DFT results

Formula  Space group  Case  Method  Remark  Result  expt.
CsO  Cmce  +2.25% uniaxial strain along [010]  GAM  -  wavenumber of the lowest-lying optical phonon at the Brillouin zone centre (negative if imaginary) 28.43 cm^-1; mean clamped-ion dielectric constant 3.219; static refractive index n(0) averaged over directions 1.794  -
ScZr2ZnCu2Al3  Amm2  -  r2SCAN  doubtful  electrical resistivity at 300 K 57.5 μΩ-cm  -
Ta₃Se  Pm3̄n  -  LDA  -  mean atomic volume 16.6 Å³/atom  -
Hf2NbInC  P4/mmm  -  rev-vdW-DF2  doubtful: it includes the strain energy of another functional's geometry  heat of formation -0.43 eV per atom  -
WSi2C3  Imm2  +0.75% uniaxial strain along [001]  PBEsol  -  wavenumber of the lowest-lying optical phonon at the Brillouin zone centre (negative if imaginary) 168.8 cm^-1  -
Li₆NCl₃  P3̄m1  -  TPSS  -  calculated energy band gap 2.22 eV  -
chalcopyrite AgInSe2  I-42d  -3% uniaxial strain along [110]  PBEsol  -  mean atomic volume 27.1 Å³/atom  unstrained AgInSe2 (I-42d): volume = 27.00 Å³/atom (diffraction)
W₂IrRu  P4/mmm  -  PET-OMat-S (machine-learned potential)  without LO-TO splitting  highest phonon wavenumber at q = 0 (without LO–TO splitting) 201 cm^-1  -